## ThPb (Fm-3m)
isotropic Eliashberg theory in PBEsol results
superconducting temperature by isotropic Eliashberg theory: 0.0 K

## CsIrO2 (Cmcm)
a learned potential, which relaxed it where DFT didn't results
volume, as a learned potential alone relaxes it: 21.21 Å³ per atom
formation energy, as a learned potential alone relaxes it: -1.041 eV per atom
energy above rivals, as a learned potential alone relaxes it: 88 meV per atom

## CuZr₂Sb₃ (P4̄m2), compare: mixture
DFT-LDA results
volume in LDA: 20.90 Å³ per atom
formation energy in LDA: -0.522 eV per atom
experiment: volume = 22.51 Å³/atom (diffraction)

## Fe(OH)Cl₂·H₂O (P1)
r2SCAN+rVV10 results
computed least direct gap: 1.48 eV

## CuF₃ (P6₃22)
r2SCAN meta-GGA results
net moment: 0.00 μB per atom

## RbLaC₂O₆ (R3̄m)
r2SCAN meta-GGA results
bulk modulus: 34 GPa

## AlKSe₂ (I4/mcm)
r2SCAN+rVV10 results
density: 3.65 g/cm³
energy above competing phases: 19 meV/atom
cohesive energy: 3.84 eV/atom

## WOsCsO₆ (Imma)
r2SCAN+U results
net moment: 0.00 μB per atom